Formula & Space group & System & experiment & Functional & Remark & Result \\
\hline
Fe2CoMn & P4/mmm & (110) surface, 5.9 Å film & - & PBEsol & - & magnetization M 2.23 μB/atom \\
Bi1 Sb1 Se2 Te1 & R3m & free-standing 2D crystal, 1 layer & - & HSE06@PBE & - & E_vac − E_CBM 4.47 eV \\
Al2 As1 In2 P3 & Amm2 & - & - & revTPSS & - & mixing energy relative to In₄P₃As and Al₄P₃As in the Amm2 structure 13.29 meV/atom \\
Sn3S4Se2 & Cm & sheet, 2 layers & - & PBE+D3(BJ) & doubtful & E_vac − E_CBM 5.45 eV \\
Sc2TiSiO7 & Cm & - & - & GW (G0W0@PBEsol) & - & theoretical Eg 6.48 eV \\
B1 PbSe (001) & - & 15.3 Å film & - & HSE06@PBE & - & ionization energy 4.63 eV \\
K1 Mg1 P1 & P4/nmm & - & a = 4.446, c = 7.544 Å & PBEsol & - & a-axis length 4.420 Å; unit cell dimension c 7.521 Å \\
Mo3 Rb1 Te3 & P6₃/m & lanthanum replacing rubidium, 1 in 4 & - & PBEsol & doubtful & substitutional energy 0.11 eV \\
alpha′-Ag₃In & - & - & - & PET-OMAD-S (machine-learned potential) & - & ΔHf -0.05 eV atom⁻¹ \\
Nb1 O8 Sc2 Ta1 & P2 & - & - & MACE-MPA-0 (machine-learned potential) & - & arithmetic mean of the Voigt and Reuss shear moduli 65.41 GPa; VRH Young's modulus 173.0 GPa \\
Cl1 Cu1 Ga1 P1 & I2₁2₁2₁ & silicon replacing gallium, 25% Si & - & revPBE & - & theoretical occupied-unoccupied gap 0.000 eV \\
CrF3 & R-3c & - & a = 4.98, c = 13.22 Å (trigonal) & PBEsol & - & a-axis length 4.931 Å; unit cell dimension c 13.20 Å \\
Au1 Cu3 Sn4 (101̄0) & P3̄m1 & 7.4 Å film & - & PBEsol & - & theoretical Eg 0.00 eV \\
BCT-ZnO & - & neutral oxygen interstitial, under +3% of biaxial strain in the (001) plane, 32-atom cell, O-rich & - & optB86b-vdW & doubtful: it includes the strain energy of another functional's geometry & formation enthalpy 1.09 eV \\
O1 S1 Zn2 (010) & Cm & 15.6 Å film & - & PBE & - & theoretical minimum direct band gap 1.809 eV \\
Hg1 Ni2 Pb1 & P6̄m2 & - & - & PBE & - & theoretical Eg 0.00 eV \\
ZrTi2N3 & C2/m & - & - & LDA & doubtful: it includes the strain energy of another functional's geometry & ΔHf -2.19 eV atom⁻¹ \\
B2 Ge1 O6 Pb1 & R3̄ & zinc replacing boron, 1 in 8 & - & PBEsol & - & a-axis length 4.849 Å; unit cell dimension c 16.55 Å; average distance from the dopant site to its 3 nearest neighbors 1.930 Å; change in cell volume per atom 1.837 % \\
Ge1 N8 Si3 Sn2 & Pm & neutral hydrogen at an interstitial site, 28-atom cell, from the pure elements & - & r2SCAN+rVV10 & doubtful: it includes the strain energy of another functional's geometry & formation enthalpy 0.37 eV \\
Ge1 Si2 & P3m1 & phosphorus replacing silicon (site 1 of 8), 1 in 32 & - & PET-MAD-S 1.6 (machine-learned potential) & - & substitutional energy 0.26 eV \\
rutile-type ZrO₂ & P4₂/mnm & - & ZrO2 (P21/c): volume 11.72 Å³/atom (diffraction) & SevenNet-l3i5+D3(BJ) (machine-learned potential) & - & average volume per atom 13.1 Å^3/atom \\
Bi1 I1 Se1 (010) & Pnma & 6.3 Å film & Bi1 I1 Se1 (Pnma): ionisation energy 6.3 eV (approximate, BiOI contamination on sample surface) & LDA & - & ionization energy 5.76 eV \\
Co1 Ge1 Ni1 Si1 (010) & Pmc2₁ & 17.5 Å film & - & PBE & - & theoretical Eg 0.00 eV \\
Ba4Hf2Zr2S11O & I4/mmm & - & - & SevenNet-0 (machine-learned potential) & - & arithmetic mean of the Voigt and Reuss shear moduli 31.35 GPa; VRH Young's modulus 82.52 GPa; highest Γ-point phonon frequency of the simulation cell 631.6 cm⁻¹; Poisson's ratio (Voigt–Reuss–Hill average) 0.316; longitudinal wave velocity of the polycrystalline aggregate 4.903 km/s; polycrystalline transverse sound velocity 2.543 km/s \\